First-principles data

Cu2CoSnS4 (Fmm2) (+1% biaxial strain in the (001) plane) was studied in DFT-PBEsol, where its maximum first-shell bond length around copper equals 2.270 Å and its strain perpendicular to the (001) plane equals -1.358 %.
Within r²SCAN+D3(BJ), GaBNAs (P-6m2) is found to have a m_h* (harmonic average over directions) of 0.208 m_0.
Within DFT-r2SCAN, orthorhombic PtSi (Pnma, orthorhombic) is found to have a density of states within about 0.2 eV of the Fermi energy of 0.218 states/eV per atom.
InSb (biaxially strained by +2% in the (111) plane) was studied in DFT-PBE (remark: without LO-TO splitting), where its ω_max(Γ) equals 163 1/cm. Experiment gives unstrained InSb (F-43m) a highest zone-centre phonon of 179.5 cm⁻¹ (300 K, THz-TDS and far-FTIR reflectivity).
Within DFT-PBEsol, ordered Sc₀.₅Al₀.₅N (P4/mmm, tetragonal) ([100] axis strained by +2%, remaining dimensions unchanged) (remark: doubtful) is found to have a lowest q = 0 optical phonon frequency ν_opt (minus sign if imaginary) of 166.6 1/cm.
Within DFT (LDA), Al₈Cu₃Ni₂Co₃ (Pmm2, orthorhombic) (pressurized to 5 GPa) (remark: doubtful: the smearing may have much effect on the result) is found to have a largest local magnetic moment (spin contribution) of 0.001 μ_B.
Within DFT (LDA), ordered Ga₀.₈Al₀.₂As₀.₂Sb₀.₈ (Cm, monoclinic) is found to have a computed energy gap of 0.25 eV.
Within DFT-PBE, Hg₃SeTe₂ (P3m1, trigonal) (remark: doubtful: the k-mesh, or the interpolation on it, may be too coarse) is found to have a Hill shear modulus of 11.58 GPa, a polycrystalline Young's modulus (Hill) of 31.39 GPa, a C11 of 54.40 GPa, a C12 of 30.39 GPa, a VRH Poisson's ratio of 0.355 and a longitudinal wave velocity of the polycrystalline aggregate of 2.634 km/s.
GeSb₂Te₄ (R3m, rhombohedral) (shear strain of +3.6% between the [11̄00] and [112̄0] directions) was studied in rev-vdW-DF2, where its average nearest-neighbour interatomic distance equals 2.973 Å, its d_min(Sb–first shell) equals 2.992 Å and its maximum first-shell bond length around antimony equals 3.218 Å.
Within DFT (LDA), OsMnCrZr (I4̄m2, tetragonal) (remark: doubtful: it includes the strain energy of another functional's geometry) is found to have a formation enthalpy of 0.14 eV/atom.
hcp Tm ([112̄0] axis strained by -3%, remaining dimensions unchanged) was studied in DFT-PBEsol, where its net magnetic moment μ equals 1.11 μB per atom. Experiment gives unstrained Tm (P63/mmc) a saturation moment per atom of 7.14 μB (low-temperature saturation magnetization).
ScBiO₃ (R3c, rhombohedral) was studied in DFT-HSE06, where its computed lowest direct bandgap equals 4.330 eV.